1. Zn2CdHgTe4 (P-42m, no. 111): HSE06@PBE theoretical Eg (direct) 1.055 eV
2. Cu2NiSn (Pmmn, no. 59): DFT (PBEsol) E_form -0.1 eV/atom; vs measured: Cu2NiSn (alloy, Fm-3m): formation enthalpy = -56.39 kJ/mol (298 K, tin solution drop calorimetry)
3. HfNbNi2 (P4/mmm), at 6 GPa: DFT (PBEsol) unit cell dimension a 3.023 Å, lattice constant c 6.236 Å, mass per unit volume 11.33 g/cm³, average nearest-neighbor distance 2.636 Å, smallest first-neighbour distance of nickel 2.626 Å, longest Ni bond length in the first coordination shell 3.186 Å
4. CeFeCoGe2 (I-4m2, no. 119), +1% (001) biaxial strain: DFT (PBEsol) volume 16 Å^3/atom
5. Si2GeSn (P-4m2, no. 115), -0.75% (001) biaxial strain: DFT (PBE) unit cell dimension a 4.094 Å, lattice constant c 5.886 Å, mass per unit volume 4.165 g/cm³, average nearest-neighbor distance 2.492 Å, smallest first-neighbour distance of silicon 2.461 Å, longest Si bond length in the first coordination shell 2.584 Å
6. NaLaHf2O6 (P4/mmm), at 9 GPa: DFT (PBE) unit cell dimension a 4.030 Å, lattice constant c 8.214 Å, mass per unit volume 7.654 g/cm³, average nearest-neighbor distance 2.183 Å
7. Ge3Si (P-4m2, no. 115): MACE-MPA-0 (machine-learned potential) C44 54.44 GPa, Poisson's ratio (Voigt–Reuss–Hill average) 0.261, theoretical Vickers hardness (Hv, empirical model) 6.568 GPa, polycrystalline longitudinal sound velocity 5.434 km s⁻¹, S-wave velocity of the polycrystalline material 3.092 km s⁻¹, Debye temperature from elastic constants 362.8 K
8. HfGeO4 (Cmmm, no. 65), -0.8% (010) biaxial strain: DFT (PBEsol) longest Ge bond length in the first coordination shell 1.947 Å, strain component in the direction normal to (010) 0.156 %